DFT results

crystal  symmetry  system  method  remark  result  observed
monoclinic ZrSnSe₄  No. 10  point defect Ga_Sn, under -3% of biaxial strain in the (100) plane ({0001} on the underlying hexagonal axes), 1 in 4  optB88-vdW  doubtful: it includes the strain energy of another functional's geometry  energy of substitution -0.14 eV  -
InAs  -  (110) film, about 9 Å thick, with N for the outermost As  LDA  doubtful: the gap is so narrow that the bands may be crossed or inverted  computed minimum direct energy gap 0.137 eV  -
Hf₃S₃TeSe₂  -  2D sheet  revTPSS  -  E_vac − E_CBM 4.91 eV  -
rhombohedral MgCdInGa₃O₈  No. 160  -  PBEsol  -  Hill shear modulus 61.14 GPa; Young's modulus (Voigt–Reuss–Hill average) 162.8 GPa; highest Γ-point phonon frequency of the simulation cell 689.2 1/cm; ΔH_mix relative to Mg₂InGa₃O₈ (R-3m) and Cd₂InGa₃O₈ (R-3m) 10.38 meV atom⁻¹; Voigt-Reuss-Hill Poisson ratio ν_VRH 0.332; longitudinal sound velocity vl (polycrystalline) 6.346 km s⁻¹  -
TaWAs4  Cm  -  r²SCAN  -  density of states N(E) averaged over approximately EF ± 0.4 eV 0.398 states/eV per atom  -
monoclinic TlInP₂  No. 8  point defect Cd_In, under -2% of biaxial strain in the (11-20) plane ({110} on the underlying cubic axes), 1 in 9  r²SCAN  -  energy of substitution 1.04 eV  -
MgHgS2  R3m  Al substituting for Hg, under +1.5% of biaxial strain in the (0001) plane ({111} on the underlying cubic axes), 1 in 7  PBEsol  -  energy of substitution -1.47 eV  -
VFe  Pm-3m  (110) surface, 8.0 Å film  r2SCAN+rVV10  doubtful  density of states N(E) averaged over approximately EF ± 0.2 eV 0.914 states/eV per atom; near-EF spin polarization -6.28 %; largest local magnetic moment (spin contribution) 2.001 Bohr magnetons  -
monoclinic GeTiN₂O  No. 4  -  LDA  doubtful: it includes the strain energy of another functional's geometry  formation energy from the elements -1.38 eV atom⁻¹  -
cubic hafnium silicate  No. 216  point defect B_Si, 1 in 4  TPSS  -  net spin magnetic moment per cell 1 Bohr magnetons; largest local magnetic moment (spin contribution) 0.175 Bohr magnetons  -
In8PN3As4  R3m  -  PBEsol  -  computed band gap 0.00 eV  -
rutile vanadium dioxide  No. 136  (1 0 0) slab, 9.1 Å film  PBEsol  -  mean nearest-neighbour distance 1.825 angstrom; film thickness (nucleus to nucleus) 8.743 angstrom; minimum distance between any two atoms 1.742 angstrom  -
trigonal SnSTe  No. 156  -  LDA  -  density of states N(E) averaged over approximately EF ± 0.2 eV 0.347 states/eV per atom  -
triclinic ScInGa₂N₄  No. 1  -  PBEsol  -  mean nearest-neighbour (NN) distance of scandium for a coordination number of 4 2.074 angstrom  -
Cd2V2O7  C2/m  (110) surface, 5.5 Å film  PET-MAD-S 1.6 (machine-learned potential)  -  specific surface energy 0.59 J m⁻²  -
monoclinic titanium trisulfide  No. 11  2D sheet, 2 layers  revPBE  -  computed band gap 0.31 eV  bulk TiS3 (P21/m): band gap = 1.3 eV
monoclinic lutetium pyrosilicate  No. 12  -  HSE06  -  computed band gap 6.40 eV  optical gap = 7.15 eV (10 K, exciton peak in synchrotron VUV luminescence excitation)
monoclinic WMoS₃Se  No. 8  2D sheet, 2 layers  vdW-DF-cx  doubtful  E_vac − E_CBM 4.78 eV  -
hexagonal HfRe₂  No. 194  point defect Hf_Re (q = 0) (site 2 of 2), 36-atom cell  r²SCAN  -  density of states N(E) averaged over approximately EF ± 0.4 eV 0.744 states/eV per atom  -
InGaAlN3  P3m1  Pb substituting for Ga, 1 in 4  PBEsol+D3(BJ)  -  computed largest Eg near the Fermi energy 0.300 eV; computed highest occupied to lowest unoccupied eigenvalue gap 0.000 eV  -
rhombohedral Mg₂SnSiO₆  No. 146  point defect Si_Mg (q = 0) (site 2 of 2), 40-atom cell, from the pure elements  PBEsol  -  ΔEf 4.71 eV  -
rhombohedral ZrGe₂Si₃N₈  No. 166  -  revPBE  -  V/N 10.1 Å³/atom  -
ZrNCl  -  S substituting for Cl in a sheet, 1 in 8  PBEsol  -  energy of substitution 2.92 eV  -
trigonal InGaAlP₃  No. 156  -  PBEsol  -  V/N 21.9 Å³/atom  -
AlB₃N₄  -  2D sheet  rSCAN  -  E_vac − E_CBM 1.26 eV  -
tungsten diselenide  -  2D sheet  PBE  -  ionization potential (IP) 5.08 eV  -
akimotoite (magnesium metasilicate)  No. 148  (11-20) slab, 9.6 Å film  PBE  -  specific surface energy 1.30 J m⁻²  -
Cd3HgTeS3  Cm  -  Stillinger-Weber (force field)  -  V/N 27.0 Å³/atom  -
orthorhombic TiTaAl₄  No. 38  point defect Sn_Al (site 4 of 4), 1 in 24  MACE-MPA-0 (machine-learned potential)  -  energy of substitution 1.00 eV  -
monoclinic ordered Si₀.₇₅Ge₀.₂₅O₂  No. 5  -  rigid-ion Morse (force field)  -  V/N 14.5 Å³/atom  -
copper  -  film, in (0001) orientation,, about 8 Å thick, with Ru for the outermost Cu  PBEsol  -  density of states N(E) averaged over approximately EF ± 0.2 eV 1.376 states/eV per atom  -
rhombohedral BiSbSeTe₂  No. 160  -  PBE+D3(BJ)  -  computed minimum direct energy gap 0.178 eV  -